DFT results

Within a calculation of effective masses (r2SCAN on HSE06's structure, without spin-orbit coupling), Rb2Cu2ZrS4 (C2/m) is found to have a lowest hole effective mass in any crystal direction of 0.40 m_e, an energy separation between the highest and second-highest valence bands at the VBM k-point of 0.43 eV, a minimum energy separation to the next conduction band for states near the CBM of 1.24 eV, a minimum VB1–VB2 splitting over states near the VBM of 0.34 eV, an energy separation between the CBM and the opposite-spin conduction band edge of 0.00 eV and a magnitude of the exchange splitting of the valence band edge of 0.00 eV. Within HSE06, olivine-type CaMgGeO4 is found to have a cell volume per atom of 12.8 Å3/atom. Within r²SCAN, K7Na3Cl10 (Cmmm) (remark: without LO-TO splitting) is found to have an ω_max(Γ) of 205 cm-1. Within r²SCAN, ThPtGe (P6_3/mmc) is found to have a magnetization M of 0.00 μB/atom. TiBeSi (P-6m2) was studied in r²SCAN, where its electrical resistivity due to phonon scattering at 300 K in the direction of highest conductivity, calculated with r²SCAN equals 11.50 μΩ cm, its resistivity ratio of the least conductive to the most conductive direction at the r2SCAN level equals 1.28, its phonon-limited resistivity at 77 K from the Ziman formula (r2SCAN) equals 0.95 μΩ cm, its temperature coefficient of resistivity (TCR) due to electron-phonon scattering at 300 K, calculated with r2SCAN equals 0.437 % per K, its τ_Drude (300 K, r2SCAN) equals 36.1 fs and its r2SCAN plasma frequency equals 3.17 eV. Within r2SCAN+rVV10, La2PdSb2 (P-4m2) is found to have a theoretical density of 7.00 g/cm^3, an atomisation energy per atom of 5.02 eV atom⁻¹ and a D(EF) of 0.124 per eV per atom. Within r²SCAN, YOBr (P4/nmm) is found to have an electron effective mass m* of 0.69 m_e. Within HSE06, NaClO3 (R3m) is found to have a calculated min. direct gap of 6.54 eV. Within r²SCAN, Ca2BN2(N3) (R-3m) is found to have a cell volume per atom of 15.4 Å3/atom. Within r2SCAN+rVV10, LaZnAsTe (R3m) is found to have an E_f of -0.98 eV atom⁻¹. Experimentally, KI (Fm-3m) has a bulk modulus of 11.7 GPa (rocksalt, 293 K). NaCl-type KI was studied in r2SCAN+rVV10, where its K0 equals 14 GPa. Within r²SCAN, Li2Mg2In (R-3m) is found to have a cell volume per atom of 20.4 Å3/atom. RbNaZnTe2 (Cccm) was studied in r2SCAN+rVV10, where its cell volume per atom equals 33.1 Å3/atom. Within r²SCAN, SrPtGe (Pnma) is found to have a solar absorptance of a flat surface of 45 %, a −ε′/ε″ (633 nm) of 0.21, a reflectance R at λ = 633 nm of 48 %, a daylight transmittance at a film thickness of 10 nm of 45 % and an absolute reflectance anisotropy between polarizations at 633 nm of 20 points. Within anisotropic Eliashberg theory in PBEsol, TiPt8 (I4/mmm) is found to have an anisotropic Eliashberg Tc of 0.0 K. Within PBE, Nb7Ru (Im-3m) is found to have a magnetization M of 0.00 μB/atom. ScSeCl (Pmmn) was studied in the Bethe-Salpeter equation (on r2SCAN's bands), where its BSE-calculated electron–hole binding energy of the lowest-lying spin-singlet exciton equals 0.288 eV. Mg2PdAg (Fm-3m) was studied in PBE, where its E_f equals -0.48 eV atom⁻¹. GeSi2O6 (P21) was studied in r²SCAN, where its cell volume per atom equals 14.4 Å3/atom. Within r2SCAN+rVV10, CsCdSb (P2_13) is found to have an E_f of -0.46 eV atom⁻¹. Measurements on BaSi2 (P6/mmm) find a volume of 26.87 Å³/atom (diffraction). Measurements on BaSi2 (Pnma) find a formation enthalpy of -140 kJ/mol (powder, Knudsen effusion vapour pressures). BaSi2 (P6/mmm) (compare: structure) was studied in PBEsol, where its PBEsol equilibrium volume equals 24.25 Å3/atom and its formation energy calculated with the PBEsol functional equals -0.417 eV atom⁻¹. Y4B5C4 (Immm) was studied in r²SCAN, where its E_f equals -0.56 eV atom⁻¹. Within r²SCAN, Mo2IrB2 (P4/mbm) is found to have an average 700–1350 nm optical absorption per particle volume for a small spherical nanoparticle in water of 3.5 μm² per μm³ and an average 400–700 nm optical absorption per particle volume for a small spherical nanoparticle in water of 7.8 μm² per μm³. Within r²SCAN, CsBiMo2O8 (Pccm) (remark: or more) is found to have an effective electron mass mn* in the direction of largest mass of 50 m_e and a highest hole effective mass in any crystal direction of 50 m_e.